First-principles data

2H-tungsten disulfide, two-dimensional structure, 1-layer-thick film
functional: r²SCAN+rVV10
valence band maximum below the vacuum level: 5.92 eV
measured: WS2 (R3m): ionisation energy = 5.74 eV (film, 1 layer)